First-principles data

CaZnAsF (space group #129)
functional: rev-vdW-DF2
remark: doubtful: it includes the strain energy of another functional's geometry
enthalpy of formation: -1.9 eV atom⁻¹

GaAlNP (space group #160), under 2 GPa pressure
functional: DFT-r2SCAN
remark: without LO-TO splitting
ω_max(Γ): 694 cm⁻¹

FrK₂I₂Br (space group #8)
functional: PET-MAD-S 1.6 (machine-learned potential)
VRH shear modulus G: 5.49 GPa
Young's modulus (Voigt–Reuss–Hill average): 14.00 GPa
Voigt-Reuss-Hill Poisson ratio ν_VRH: 0.276
polycrystalline P-wave velocity: 2.180 km s⁻¹
isotropic aggregate V_S: 1.212 km s⁻¹
elastic-constant Debye temperature T_D: 111.3 K

In₂PdClBr₃ (space group #38)
functional: DFT-HSE06
computed E_g (direct): 1.654 eV

Ti₄GaB₂S (space group #187)
functional: AM05
volume per atom: 14 Å3/atom

SrZn₂N₂ (space group #164)
functional: DFT-HSE06
computed bandgap: 1.6 eV
experiment: band gap = 1.6 eV (powder)

AuCdI₃ (space group #12)
functional: vdW-DF2
computed bandgap: 0.7 eV

SrCaYAgSe₄ (space group #10)
functional: DFT (LDA)
electron effective mass: 0.39 m0

Pb₄HgSe₂Te₃ (space group #160)
functional: GFN1-xTB (tight binding)
volume per atom: 28 Å3/atom

V₂CuC (space group #160)
functional: PET-OMAD-S (machine-learned potential)
bulk modulus K: 177 GPa

4H hexagonal Ag, +1% isotropic strain within the (0001) plane
functional: DFT-r2SCAN
cell parameter a: 2.939 Å
unit-cell parameter c: 9.369 Å
theoretical density: 10.23 g cm⁻³
mean NN distance: 2.892 Å
distance from silver to the closest atom in its first coordination shell: 2.892 Å
maximum first-shell bond length around silver: 2.939 Å
experiment: unstrained Ag (Fm-3m): density = 10.49 g/cm³ (at STP); unstrained Ag (P63/mmc): a = 2.886, c = 10 Å (diffraction)

TaHfC2 (space group R3m)
functional: SevenNet-0 (machine-learned potential)
bulk modulus K: 269 GPa

SrAg₂GeS₃Se (space group #1)
functional: DFT-PBEsol
remark: doubtful: the gap is so narrow that the bands may be inverted
electron effective mass: 0.23 m0

Zr₂B (space group #160)
functional: MACE-MPA-0 (machine-learned potential)
enthalpy of formation: -0.5 eV atom⁻¹

MoBiAs (space group #12)
functional: r2SCAN+SOC
computed bandgap: 0.0 eV

Ca₃BeN₂O (space group #123)
functional: SCAN
electron effective mass: 0.37 m0

Sr₆ZrO₈ (space group #225), uniaxial [111] strain of +4.5%
functional: vdW-DF3-opt2
strain energy E_s: 14.93 meV/atom
uniaxial stress σ (positive in tension): 6.357 GPa

In₂AlNAs₂ (space group #156)
functional: SevenNet-l3i5 (machine-learned potential)
frequency of the lowest Γ-point optical mode (negative values denote imaginary frequencies): 42.05 cm⁻¹

La₂RhSe (space group #166)
functional: DFT-PBEsol
remark: without LO-TO splitting
ω_max(Γ): 154 cm⁻¹

YZrF6 (space group Fm-3m)
functional: DFT-r2SCAN
volume per atom: 20 Å3/atom

MoSSe (space group P21/m)
functional: rVV10
enthalpy of formation: -0.7 eV atom⁻¹

PtAlSn (space group #216)
functional: RPA@r2SCAN
enthalpy of formation: -0.7 eV atom⁻¹

LaAgCdAs2 (space group P3m1)
functional: DFT-PBEsol
remark: without LO-TO splitting
ω_max(Γ): 181 cm⁻¹

Heusler MnRu₂Sn
functional: DFT-PBEsol
remark: not the ground state
volume per atom: 15 Å3/atom